With DFT-PBEsol, we obtain for the lanthanum copper phosphide LaCuP [P6₃/mmc, hexagonal] an atomic volume of 19.3 A^3/atom.
With MACE-MPA-0 (machine-learned potential), we obtain for the strontium arsenide SrAs₂ [P2₁/m, monoclinic] an atomic volume of 26.0 A^3/atom.
Calculations on the lithium indium gallium telluride Li₂InGaTe₄ [I4̄2m, tetragonal] with MACE-MPA-0 (machine-learned potential) yield an atomic volume of 31.9 A^3/atom.
Calculations on Cu₂MnSe₄Si [I4̄2m, tetragonal] ((001) plane strained biaxially by +0.8%) with DFT-r2SCAN yield an atomic volume of 21.8 A^3/atom.
Calculations on intermetallic TiNb₅ [Cmmm, orthorhombic] with DFT-HSE06 yield an atomic volume of 17.7 A^3/atom.
With DFT-HSE06, we obtain for ZrNi6Al [P4/mmm] an atomic volume of 11.8 A^3/atom.
With DFT-r2SCAN, we obtain for intermetallic Mn₂RuAl₃ [P4/mmm, tetragonal] (remark: doubtful) an atomic volume of 13.6 A^3/atom.
Calculations on In3GaNAs3 [P3m1] with MS-B86bl yield an atomic volume of 24.1 A^3/atom.
Calculations on Hf2BTe [R-3m] with WC yield an atomic volume of 18.6 A^3/atom.
With SevenNet-l3i5 (machine-learned potential), we obtain for the silver zinc zirconium telluride Ag₂ZnZrTe₄ [I4̄, tetragonal] an atomic volume of 33.6 A^3/atom.
Calculations on MgS₃Te₂Zn₄ [I4̄m2, tetragonal] with DFT-PBEsol yield an atomic volume of 23.2 A^3/atom.
Calculations on BaGeAs2O8 [C2/m] (-1% biaxial strain in the (001) plane) with DFT-PBEsol yield an atomic volume of 13.7 A^3/atom.
Calculations on TaVSi2Sb2 [P4mm] with PET-OMat-S (machine-learned potential) yield an atomic volume of 17.5 A^3/atom.
With r²SCAN+D3(BJ)-ATM, we obtain for the calcium bromide CaBr₂ [Fm3̄m, cubic] an atomic volume of 29.7 A^3/atom. As measured, CaBr2 (Pnnm) has a volume of 32.74 Å³/atom (diffraction).
With HISS+SOC, we obtain for Sn2GeSi5 [P3m1] (+0.8% biaxial strain in the (0001) plane) an atomic volume of 23.8 A^3/atom.
With r²SCAN+SOC, we obtain for the scandium bismuth selenide Sc₃Bi₂Se [Immm, orthorhombic] an atomic volume of 24.8 A^3/atom.
Calculations on Cs2K2ZnSb2 [R-3m] with DFT-r2SCAN yield an atomic volume of 47.6 A^3/atom.
With DFT-r2SCAN, we obtain for the cesium rubidium thallium bromide Cs₂Rb₂TlBr₅ [C2, monoclinic] an atomic volume of 43.7 A^3/atom.
With DFT-PBEsol, we obtain for Y3Te2Se [P-3m1] an atomic volume of 26.4 A^3/atom.
Calculations on GeSiSn [P3m1, trigonal] ((0001) plane strained biaxially by -1%) with DFT-r2SCAN yield an atomic volume of 25.3 A^3/atom.
With DFT-PBEsol, we obtain for intermetallic RuGa₂ [I4/mmm, tetragonal] an atomic volume of 13.9 A^3/atom.
With DFT-PBEsol, we obtain for CFO₃Tl₃ [P6₃/m, hexagonal] an atomic volume of 18.0 A^3/atom. Experiment gives CFO3Tl3 (P21/m) a volume of 18.27 Å³/atom (diffraction).
With DFT-r2SCAN, we obtain for CdGaSbTe [Cm, monoclinic] an atomic volume of 31.8 A^3/atom.
Calculations on Ti3Zr [P-6m2] with PET-OMat-S (machine-learned potential) yield an atomic volume of 18.9 A^3/atom.
With DFT-PBEsol, we obtain for V2Ni3 [I4/mmm] an atomic volume of 11.2 A^3/atom.
With DFT-PBEsol, we obtain for Co3InN [Pm-3m] an atomic volume of 10.9 A^3/atom.
Calculations on AlInPSb [Pmm2, orthorhombic] (at a pressure of 1 GPa) with PET-MAD-S 1.6 (machine-learned potential) yield an atomic volume of 26.8 A^3/atom.
Calculations on intermetallic Nb₃IrNi₂ [P4/mmm, tetragonal] with vdW-DF2 yield an atomic volume of 16.0 A^3/atom.
With DFT-PBEsol, we obtain for intermetallic Sr₂Ag [Pnnm, orthorhombic] an atomic volume of 41.5 A^3/atom.
With DFT-r2SCAN, we obtain for AlB₂BaGaO₇ [R3, rhombohedral] an atomic volume of 15.2 A^3/atom.
With GFN1-xTB (tight binding), we obtain for Al₅P₄Sb [I4̄m2, tetragonal] an atomic volume of 22.0 A^3/atom.
With PET-OMAD-S+D3(BJ) (machine-learned potential), we obtain for Al4As3Sb [Pmm2] (at 4.5 GPa) an atomic volume of 22.3 A^3/atom.